Q: What does hybrid DFT (HSE06) give for the (11-20) rhombohedral Be3ZnS2Se2 surface (space group R3m) (7.2 Å film)?
A: The ionization energy is 6.58 eV.

Task: estimate the optB86b-vdW result for a two-dimensional crystal of WSTe (remark: doubtful).
Answer: ionization energy 5.93 eV

Task: estimate the DFT (r2SCAN) result for the (10-10) AlN surface (8.1 Å film).
Answer: ionization energy 5.87 eV
In the lab, AlN (P63mc) shows an ionisation energy of 9.5 eV (air-exposed epitaxial film, unchanged after sputter and anneal, synchrotron ARUPS).

Q: What does HSEsol give for the (11-20) rhombohedral BAlAsSb surface (space group R3m) (7.7 Å film)?
A: The ionization energy is 5.42 eV.

Task: estimate the DFT (PBEsol) result for the (001) baddeleyite-type TiO2 surface (space group P21/c) (12.3 Å film).
Answer: ionization energy 7.62 eV
In experiments on TiO2 (P42/mnm), the ionisation energy is 7.57 eV (single crystal, (001) face, UPS work function plus XPS valence-band edge).

Task: estimate the PBE0@PBE result for the (110) zinc-blende GaN surface (6.4 Å film).
Answer: ionization energy 7.01 eV
As measured, GaN (P63mc) has an ionisation energy of 7.5 eV (p-type; sum of electron affinity and band gap).

Task: estimate the DFT (PBE) result for the (11-20) surface of GaAl2As3 (space group P3m1) (6.0 Å film).
Answer: ionization energy 5.17 eV

Task: estimate the HSE06@PBE result for the (11-20) trigonal SnGe2Se2Te surface (space group P3m1) (4.2 Å film).
Answer: ionization energy 5.28 eV

Task: estimate the DFT (r2SCAN) result for a two-dimensional crystal of bulk Janus 3R-MoSSe (1 layer) (remark: doubtful).
Answer: ionization energy 6.22 eV

Task: estimate the r2SCAN+D3(BJ) result for a two-dimensional crystal of monoclinic WMoS2Se2 (space group Pm) (1 layer) (remark: doubtful).
Answer: ionization energy 6.10 eV

Task: estimate the DFT (PBE) result for the (11-20) hexagonal WO3 surface (space group P6/mmm) (8.7 Å film).
Answer: ionization energy 6.87 eV

Q: What does r2SCAN+D3(BJ) give for a two-dimensional crystal of rhombohedral Ga2TeSe (space group R3m) (2 layers) (remark: doubtful)?
A: The ionization energy is 5.77 eV.